DFT results

## HgTe (F-43m), (110) surface, 6.9 Å film
PBE results
remark: doubtful: it includes the strain energy of another functional's geometry
surface energy per unit area: 0.12 J/m²

## H$_{4}$NF (P6$_{3}$mc), neutral vacant H site (site 1 of 2), 36-atom supercell
r²SCAN results
remark: doubtful
largest local spin magnetic moment μ$_{spin}$: 0.659 μB

## cuprite-type silver(I) oxide (111) surface, slab thickness = 10.9 Å
LDA results
conduction band minimum below the vacuum level: 5.10 eV

## ScCo3B2 (P6/mmm)
rSCAN results
electronic density of states near the Fermi level (within about 0.4 eV): 0.520 states/eV per atom

## GaAl$_{2}$As$_{3}$ (I-4m2), neutral interstitial Ga, 30-atom supercell, referenced to the pure elements
PBEsol results
formation energy E$_{f}$: 2.67 eV

## LiBiSn$_{2}$O$_{6}$ (R3), Zn replacing Bi, site fraction 1/4
PBE results
theoretical largest spacing between adjacent energy levels near the Fermi level: 2.514 eV
theoretical energy gap between occupied and unoccupied states: 0.000 eV

## NbWMo2 (Cmmm), (010) surface, 6.7 Å film
PBEsol results
surface energy per unit area: 3.19 J/m²

## Mg$_{3}$NP (100) surface (Pnma), slab thickness = 5.9 Å
PBE results
mean distance to the closest neighbouring atom: 2.131 angstrom
geometric slab thickness excluding atomic radii: 4.710 angstrom
shortest interatomic contact: 1.998 angstrom

## CoAuIn2Al2 (R-3m), (11-20) surface, 8.4 Å film
PBE results
remark: doubtful
electronic density of states near the Fermi level (within about 0.2 eV): 0.632 states/eV per atom

## silver subfluoride (10-10) surface (P-3m1), slab thickness = 5.0 Å
MS2 results
remark: doubtful: it includes the strain energy of another functional's geometry
surface energy per unit area: 0.61 J/m²

## CdZn$_{3}$S$_{3}$Se (R3m), Au replacing Zn, 16.7% Au-doped
PBEsol results
theoretical largest spacing between adjacent energy levels near the Fermi level: 0.756 eV
theoretical energy gap between occupied and unoccupied states: 0.000 eV

## In$_{2}$Hf$_{2}$O$_{7}$ (C2/m)
SevenNet-l3i5 (machine-learned potential) results
atomic volume: 15.6 Å³/atom

## ordered K$_{0.5}$Na$_{2.5}$Sb (P3m1)
LDA results
enthalpy of formation: -0.45 eV/atom

## RuCuAl$_{4}$ (P4/mmm), neutral Cu-on-Ru antisite, 24-atom supercell, referenced to the pure elements
PBEsol results
formation energy E$_{f}$: 1.48 eV

## aluminum oxide (11-20) surface (R-3), slab thickness = 9.6 Å
HSE06@PBE results
ionization energy: 8.66 eV

## AgPd2AuSn2 (P-3m1), (10-10) surface, 12.1 Å film
PBEsol results
mean distance to the closest neighbouring atom: 2.702 angstrom
geometric slab thickness excluding atomic radii: 10.98 angstrom
shortest interatomic contact: 2.581 angstrom

## TiMo$_{3}$Al$_{3}$ (R3)
LDA results
a-axis length: 11.64 angstrom
lattice constant c: 2.680 angstrom

## MoRu (11-20) surface (P-6m2), slab thickness = 4.1 Å
LDA results
electronic density of states near the Fermi level (within about 0.2 eV): 1.352 states/eV per atom

## wurtzite ZnO (P63mc)
rigid-ion Morse (force field) results
atomic volume: 11.6 Å³/atom
expt.: volume = 11.90 Å³/atom (293 K, diffraction)

## B$_{4}$NP$_{3}$ (Pmm2)
PBE results
a-axis length: 3.073 angstrom
cell length b: 6.165 angstrom
lattice constant c: 4.320 angstrom

## ScAgP$_{2}$S$_{6}$ (P-31c), nanosheet, number of layers: 1
LDA results
ionization energy: 6.31 eV

## Ba2ZrS4 (I4/mmm), (100) surface, 12.3 Å film
LDA results
ionization energy: 4.73 eV

## ordered Mg$_{0.8}$Zn$_{0.2}$O (001) surface (Immm), slab thickness = 7.5 Å
PBE results
mean distance to the closest neighbouring atom: 2.046 angstrom
geometric slab thickness excluding atomic radii: 5.931 angstrom
shortest interatomic contact: 2.004 angstrom

## 2H-tungsten diselenide (P6$_{3}$/mmc), neutral interstitial Se, biaxially strained by +0.5% in the (0001) plane, supercell of 24 atoms, tungsten-rich
LDA results
remark: doubtful: it includes the strain energy of another functional's geometry
formation energy E$_{f}$: 4.02 eV